Calculated properties

Within GW (G0W0@PBE), cubic CdTe ((001) plane strained biaxially by +2.4%) is found to have a computed minimum direct band gap of 1.237 eV. In experiments on unstrained CdTe (zinc blende, F-43m), the band gap is 1.5 eV. AuPd2In (P-3m1, No. 164) was studied in DFT-r2SCAN, where its single-crystal elastic constant C33 equals 251.4 GPa, its single-crystal elastic constant C44 equals 53.53 GPa, its Poisson's ratio from the Hill-averaged bulk and shear moduli equals 0.409, its longitudinal sound speed in the polycrystalline material equals 3.564 km/s, its S-wave velocity of the polycrystalline material equals 1.400 km/s and its elastic Debye temperature θD equals 182.8 K. Within DFT-r2SCAN, Li3Sb (Fm-3m) (+0.8% biaxial strain in the (001) plane) (remark: doubtful: the differences between the cells may be largely numerical noise or rounding) is found to have a CBM effective mass of 0.37 m₀. Within revPBE, Ba4Te3S (Pm-3m, No. 221) is found to have a formation energy referenced to the Fm-3m phases of BaS and BaTe of 58.23 meV/atom. Within DFT-PBEsol, AlH3 (R-3c, No. 167) ((0001) plane strained biaxially by +1.5%) is found to have a lattice strain perpendicular to the (0001) planes of -0.464 %. Within DFT-PBEsol, cubic CdF2 (-2% uniaxial strain parallel to [001]) is found to have an energy difference ΔE with respect to the unstrained lattice of 2.627 meV/atom and a σ (uniaxial, tension positive) of -2.932 GPa. ZrPd2Si2 (I4/mmm, No. 139) (fixed ZrNi2Si2 cell) was studied in DFT (LDA), where its average DOS within approximately ±0.2 eV of the Fermi level equals 0.507 states/eV per atom. Within PET-OMat-S+D3(BJ) (machine-learned potential), ceria (CeO2) (Fm-3m) (+0.75% biaxial strain in the (001) plane) is found to have a mean atomic volume of 13.5 A^3/atom. Experiment gives unstrained CeO2 (Fm-3m) a volume of 13.20 Å³/atom (diffraction).